First-principles data

formula & symmetry & case & theory & remark & result & lab value \\
\hline
Pt & Fm-3m & - & PBE & doubtful & K$_0$ 246 GPa & bulk modulus 276.4 GPa (300 K, isothermal, reduced from shock-wave data) \\
In2GaAlO6 & P-6m2 & - & PBE & - & V/N 11.7 Å3/atom & - \\
tetragonal MoO$_6$W & No. 129 & pressurized to 10 GPa & PET-MAD-S 1.6 (machine-learned potential) & - & V/N 13.1 Å3/atom & - \\
cubic AgCl$_6$Cs$_2$Y & No. 225 & - & revTPSS & - & calculated direct gap E$_g$,dir 4.308 eV & - \\
monoclinic Al$_2$GeO$_7$Si & No. 8 & - & r²SCAN & - & V/N 10.4 Å3/atom & - \\
hexagonal B$_4$Co$_6$Li & No. 187 & - & rSCAN & - & D(E) averaged from about 0.4 eV below to about 0.4 eV above E$_F$ 0.656 states/eV per atom; electron spin polarization in an energy window around E$_F$ -30.61 %; maximum atom-resolved spin moment 0.987 μ_B & - \\
BiSbTe$_3$ & - & two-dimensional structure, under an in-plane biaxial strain of +3% & PBEsol & - & calculated direct gap E$_g$,dir 0.951 eV & - \\
orthorhombic MoTe$_8$W$_3$ & No. 25 & - & rev-vdW-DF2 & - & calculated direct gap E$_g$,dir 0.821 eV & - \\
Bi & P63/mmc & - & LDA & - & ab-plane ρ × λ 7.252 10⁻¹⁶ Ω m² & - \\
monoclinic C$_3$Nb$_2$Ta & No. 12 & C2/m ordered phase, 44% dissimilar pairs & MS2 & - & D(E) averaged from about 0.4 eV below to about 0.4 eV above E$_F$ 0.422 states/eV per atom & - \\
tetragonal Ga$_4$InP$_5$ & No. 82 & - & GFN1-xTB (tight binding) & without LO-TO splitting & highest-frequency Γ mode without LO–TO splitting 349 cm-1 & - \\
LuRuB & P-62m & -2% biaxial strain in the (0001) plane & PBEsol & - & calculated band gap 0.00 eV & - \\
zinc-blende AlP & F-43m & - & GFN1-xTB (tight binding) & - & K$_0$ 70 GPa & bulk modulus 95 GPa \\
Ga3Al3As5Sb & P3m1 & +1% biaxial strain in the (0001) plane & PBEsol & - & E$_{strained}$ − E$_{unstrained}$ 2.167 meV atom⁻¹; average in-plane stress (tensile positive) 1.444 GPa & - \\
trigonal As$_5$Ga$_5$InSb & No. 156 & - & PBE+D3 & - & calculated band gap 0.00 eV & - \\
monoclinic CoMnO$_7$V$_2$ & No. 5 & +1.5% [010] uniaxial strain & PBEsol & - & D(E) averaged from about 0.4 eV below to about 0.4 eV above E$_F$ 0.501 states/eV per atom; electron spin polarization in an energy window around E$_F$ -48.34 %; maximum atom-resolved spin moment 3.654 μ_B; E$_{strained}$ − E$_{unstrained}$ 0.473 meV atom⁻¹; stress along the uniaxial loading direction (positive for tension) 0.949 GPa & - \\
zinc blende AsGa & No. 216 & -1.2% (110) biaxial strain & PBE & - & E$_{strained}$ − E$_{unstrained}$ 3.181 meV atom⁻¹; average in-plane stress (tensile positive) -1.692 GPa & - \\
triclinic Mg$_3$N$_8$Si$_4$Zn & No. 1 & - & PBEsol & - & formation energy -1.22 eV/atom & - \\
cubic Cl$_6$Cs$_2$GaTl & No. 225 & - & PBEsol & - & formation energy -1.54 eV/atom & - \\
monoclinic Ga$_3$O$_6$Sc & No. 8 & - & PBEsol & - & formation energy -2.37 eV/atom & - \\
monoclinic As$_2$CoMnSb$_2$ & No. 6 & - & PBE & - & V/N 18.8 Å3/atom & - \\
tetragonal GeO$_8$Zr$_3$ & No. 123 & - & PBE & doubtful: the gap is so narrow that the bands may be crossed or inverted & calculated direct gap E$_g$,dir 0.218 eV & - \\
trigonal Au$_2$O$_4$SnSr & No. 164 & - & rSCAN & doubtful & D(E) averaged from about 0.2 eV below to about 0.2 eV above E$_F$ 0.645 states/eV per atom & - \\
PdNi3Ge2Si2 & Pm & +3% uniaxial strain along [001], other dimensions held & MACE-MPA-0 (machine-learned potential) & - & E$_{strained}$ − E$_{unstrained}$ 7.175 meV atom⁻¹; stress along the uniaxial loading direction (positive for tension) 5.457 GPa & - \\
CaCu5-type Cu$_5$Sr & - & +1.5% (0001) biaxial strain & r²SCAN & - & V/N 16.0 Å3/atom & unstrained Cu5Sr (P6/mmm): volume 16.21 Å³/atom (diffraction) \\
rhombohedral Al$_7$EuGe$_3$ & No. 167 & - & PBE+U & - & lattice parameter along the a axis 8.651 Å; lattice parameter c 20.48 Å & - \\
Hf$_2$Se$_6$V & - & two-dimensional structure, under an in-plane biaxial strain of -1.2% & PBEsol & - & calculated band gap 0.00 eV & - \\
rhombohedral Hf$_2$S$_6$Zr & No. 148 & +0.75% (0001) biaxial strain & PBE+D3(BJ) & - & m$_e$* 0.61 mₑ & - \\
trigonal AuInPdSn & No. 156 & keeping the InAuNiSn lattice & PBE & - & D(E) averaged from about 0.2 eV below to about 0.2 eV above E$_F$ 0.410 states/eV per atom; average v$_F$ 9.452 10⁵ m/s & - \\
bronze-phase O$_2$Ti & - & +1.2% (010) biaxial strain & optB88-vdW & - & hole effective mass (harmonic mean over directions) 4.059 mₑ; E$_{strained}$ − E$_{unstrained}$ 3.339 meV atom⁻¹; average in-plane stress (tensile positive) 3.609 GPa & unstrained O2Ti (anatase, I41/amd): hole mass 0.8 m_e (298 K) \\
tetragonal Al$_6$MoTi & No. 123 & - & r²SCAN & doubtful: it includes the strain energy of another functional's geometry & formation energy -0.40 eV/atom & - \\
cubic Cl$_6$K$_2$Sn & No. 225 & pressurized to 1 GPa & PBE+D3(BJ)-ATM & - & calculated band gap 2.25 eV & - \\